Compound  Symmetry  Case  measured  Method  Remark  Result
Al$_2$AsP  P3m1, no. 156  ε$_{biax}$ = +3% in the (10$\bar{1}$0) plane, all other strains zero  -  PBE  -  computed E$_{gap}$ 1.50 eV
zinc-blende SiGe  -  -2.25% (001) biaxial strain  Si0.5Ge0.5 (diamond-type random alloy, Fd-3m): highest zone-centre phonon 490 cm⁻¹ (film, 300 K, Raman scattering)  GFN1-xTB (tight binding)  without LO-TO splitting  highest-frequency Γ mode without LO–TO splitting 348 cm^-1
BaAl$_2$SnO$_6$  P4/mmm, no. 123  -  -  MACE-MPA-0 (machine-learned potential)  -  elastic constant C$_{44}$ 28.54 GPa
vacancy-ordered double perovskite Rb$_2$SnBr$_6$  -  -1.5% (001) biaxial strain  -  r2SCAN  -  density ρ 4.172 g/cm3; avg. NN distance r$_{NN}$ 2.869 Å; minimum distance from Rb to its nearest neighbors 3.746 Å; longest Rb bond length in the first coordination shell 3.803 Å; out-of-plane strain normal to (001) 1.522 %